{"compound": "hexagonal Al1 N2 Ta1", "space_group": "P6_3/mmc", "system": "interstitial H atom", "method": "DFT-r2SCAN", "binding energy of one added H atom [eV]": -1.84, "volume that one added H atom takes up [Å³]": 3.2, "change of the cell's net moment with one H atom added [μB]": 0.00}
{"compound": "trigonal Ac1 N3 Zr2", "space_group": "P-3m1", "method": "DFT-r2SCAN", "energy of formation [eV/atom]": -1.68}
{"compound": "monoclinic Al7 B1 N8", "space_group": "Cm", "method": "r2SCAN+rVV10", "density [g/cm³]": 3.31, "energy above competing phases [meV/atom]": 131, "cohesive energy [eV/atom]": 5.94}
{"compound": "Sr20Ag17Au16", "space_group": "Cm", "method": "r2SCAN+rVV10", "bulk modulus [GPa]": 40}
{"compound": "trigonal Cu18 Ga8 In9 O36 Sb1", "space_group": "P-3m1", "method": "r2SCANh", "volume [Å³/atom]": 12.4}
{"compound": "orthorhombic Ge7 O16 Zr1", "space_group": "Immm", "system": "(121) slab", "method": "DFT-r2SCAN", "surface energy [J/m2]": 1.14}
{"compound": "trigonal C5 Pb2 Sc2 Zr4", "space_group": "P-3m1", "method": "DFT-r2SCAN", "remark": "the magnetic order is undecided", "largest atomic moment [μB]": 0.17, "magnetisation [T]": 0.01, "size of the spin polarisation at Fermi level [%]": 38, "lead of parallel spins over the best other order [meV per magnetic atom]": 0.0}
{"compound": "tetragonal Ge1 La1 Pd1", "space_group": "P4/nmm", "method": "DFT-r2SCAN", "density [g/cm³]": 7.66, "cohesive energy [eV/atom]": 4.83, "states at Fermi level [per eV per atom]": 0.962}
{"compound": "Al3(CN2)3N", "space_group": "R3", "system": "interstitial He", "method": "DFT-r2SCAN", "remark": "in a cell of 26 atoms", "binding energy of one added He atom [eV]": -0.03, "volume that one added He atom takes up [Å³]": 0.7}
{"compound": "tetragonal As6 Ca5 Mg4 O24", "space_group": "I4_122", "method": "DFT-HSE06", "theoretical least direct gap [eV]": 5.25}
{"compound": "monoclinic Bi1 O5 Sc1 Si1", "space_group": "P2_1/c", "system": "(011) slab", "method": "DFT-r2SCAN", "surface energy [J/m2]": 0.92}
{"compound": "NaBiS2", "space_group": "Fd-3m", "method": "r2SCAN+rVV10", "theoretical band gap [eV]": 2.11, "expt.": "NaBiS2 (alloy, Fm-3m): band gap = 1.4 eV (nanostructure, optical absorption)"}
{"compound": "cubic Bi1 S3 Y1", "space_group": "P2_13", "method": "r2SCAN+rVV10", "energy of formation [eV/atom]": -1.37}
{"compound": "TiTc2", "space_group": "I4/mmm", "method": "DFT-r2SCAN", "net moment [μB/atom]": 0.00}
{"compound": "monoclinic Hg9 K7 Mo1 S20 Tl3", "space_group": "C2", "method": "r2SCAN+rVV10", "energy of formation [eV/atom]": -0.63}
{"compound": "orthorhombic Cs1 Mo1 O7 Tc1", "space_group": "Pmn2_1", "method": "r2SCAN+U+rVV10", "net moment [μB/atom]": 0.00}